With HISS+SOC, we obtain for CdIn2SnAs4 [I-42m] a calculated VBM–CBM gap of 0.60 eV.

With HSEsol, we obtain for Mg3ZnCd [Imm2] (at 1 GPa) a calculated VBM–CBM gap of 0.00 eV.

Calculations on tetragonal LaLu2In [P4/mmm, No. 123] with HSE12s yield a calculated VBM–CBM gap of 0.00 eV.

Calculations on monoclinic YHOSe [P21/m, No. 11] (-4.5% (001) biaxial strain) with HSE yield a calculated VBM–CBM gap of 2.71 eV.

Calculations on hexagonal ZrV2C [P63/mmc, No. 194] with PBEsol+DMFT yield a calculated VBM–CBM gap of 0.00 eV.

With HSE06+D3(BJ), we obtain for trigonal ZrSn2S3Se3 [P3m1, No. 156] a calculated VBM–CBM gap of 1.24 eV.

With HSE, we obtain for trigonal Cs2LiInCl6 [P-3m1, No. 164] ([1-100] axis strained uniaxially by -0.75%) a calculated VBM–CBM gap of 5.10 eV.

Calculations on 2H-cadmium iodide with HSEsol yield a calculated VBM–CBM gap of 3.17 eV. Measurements on it find a band gap of 3.48 eV (an indirect gap, at 77 K, by optical absorption, on a single crystal).

Calculations on CaAgZnSi2 [I-4m2] (+3% biaxial strain in the (001) plane) with HSE yield a calculated VBM–CBM gap of 0.00 eV.

With r2SCAN+rVV10, we obtain for cubic tin disulfide (SnS2) [Fd-3m, No. 227] a calculated VBM–CBM gap of 1.46 eV. Experiment gives SnS2 (phase not stated) a band gap of 2.18 eV (bulk).

Calculations on AlBN2 [Pm] (at 10 GPa) with HSE yield a calculated VBM–CBM gap of 4.44 eV.

Calculations on γ-H4NBr [P4/nmm, No. 129] ([100] axis strained uniaxially by -0.75%) with B3LYP (remark: doubtful: the step to a band edge, which was taken from another method's bands, may not hold here) yield a calculated VBM–CBM gap of 5.91 eV.

With HSE, we obtain for rhombohedral LaPd2Ga [R-3m, No. 166] (fixed LaNi2Ga cell) a calculated VBM–CBM gap of 0.00 eV.

With GW (G0W0 from r2SCAN), we obtain for hexagonal platinum dioxide (PtO2) [P63mc, No. 186] (-1% (0001) biaxial strain) a calculated VBM–CBM gap of 2.93 eV. Experiment gives PtO2 (P-3m1) a band gap of 1.8 eV (nanostructure, quoted from Jin et al.).

Calculations on trigonal YSc3C2Se2 [P3m1, No. 156] with r²SCAN yield a calculated VBM–CBM gap of 0.00 eV.

Calculations on RbAuSeTe2 [C2/c] with r2SCAN+D3(BJ)-ATM yield a calculated VBM–CBM gap of 0.79 eV.

With HSE, we obtain for tetragonal Pb5C4Ge [I-4m2, No. 119] (+1% (001) biaxial strain, out-of-plane dimension fixed) a calculated VBM–CBM gap of 0.00 eV.

With PBEsol+DMFT, we obtain for tetragonal Ti3ZnIn2 [P4/mmm, No. 123] a calculated VBM–CBM gap of 0.00 eV.

Calculations on orthorhombic ZnGaPO [Pca21, No. 29] with AK13 yield a calculated VBM–CBM gap of 2.12 eV.

With MS-PBEl, we obtain for LiHClBr [Cm] a calculated VBM–CBM gap of 5.79 eV.

Calculations on rhombohedral ScRhZn3Cd [R3m, No. 160] with AM05 yield a calculated VBM–CBM gap of 0.33 eV.

Calculations on rhombohedral lanthanum gallate (+1.2% (0001) biaxial strain) with HSE yield a calculated VBM–CBM gap of 5.24 eV. When unstrained LaGaO3 (orthorhombic perovskite, Pnma) is measured, the band gap is 4.4 eV.

Calculations on rhombohedral In4Al3P7 [R3m, No. 160] with optB86b-vdW yield a calculated VBM–CBM gap of 1.28 eV.

Calculations on triclinic Pt2S2ClF3 [P1, No. 1] with DD-r2SCANH yield a calculated VBM–CBM gap of 3.73 eV.

Calculations on monoclinic In2Ga2Se3Te [Cm, No. 8] with rVV10 (remark: doubtful: the gap is so narrow that the bands may be crossed or inverted) yield a calculated VBM–CBM gap of 0.09 eV.

With HSE, we obtain for orthorhombic InAl3P3As [Pmm2, No. 25] (+0.75% (001) biaxial strain) a calculated VBM–CBM gap of 2.15 eV.

With DD-RSH-CAM, we obtain for trigonal BaPtWO6 [P312, No. 149] a calculated VBM–CBM gap of 4.48 eV.

With DFT-LDA, we obtain for monoclinic ScAlB2N4 [Pm, No. 6] a calculated VBM–CBM gap of 2.08 eV.

With HSE, we obtain for Mo2B [P-31m] a calculated VBM–CBM gap of 0.00 eV. In the lab, Mo2B (I4/mcm) shows a band gap of 0 eV (a metal, no gap).

Calculations on orthorhombic GeSi2 [Imma, No. 74] (at a pressure of 4 GPa) with HSE yield a calculated VBM–CBM gap of 0.99 eV.

With GGA-PBEsol, we obtain for trigonal MgTlO6Br [P312, No. 149] (fixed MgTlO6I cell) a calculated VBM–CBM gap of 0.00 eV.

Calculations on orthorhombic Ba2Au4ZnGaIn2 [C222, No. 21] (-1% (001) biaxial strain) with HSE12s yield a calculated VBM–CBM gap of 0.00 eV.